Ti₇S₈ (Amm2) by DFT-PBEsol -> volume per atom 15 Å³/atom
B₂O₃ (boron trioxide) (P-6) by DFT (r2SCAN) -> volume per atom 16 Å³/atom; vs measured: B2O3 (P3121): volume = 9.05 Å³/atom (diffraction)
Y₅Hf₃N₈ (R-3m) by r2SCAN+rVV10 -> volume per atom 13 Å³/atom
Li2Ni2Ga3 (R-3m) by DFT (r2SCAN) -> volume per atom 15 Å³/atom
MoTc2B (Cmcm) by DFT (r2SCAN) -> volume per atom 12 Å³/atom
Y₂W₃O₁₂ (yttrium tungstate) (C2/c) by hybrid DFT (HSE06) -> volume per atom 14 Å³/atom
Ag16Cd7PdSi8Se24S8 (Cm) by HSEsol -> volume per atom 24 Å³/atom
AlSi₄C₄N (Cmc2₁) by DFT (r2SCAN) -> volume per atom 10 Å³/atom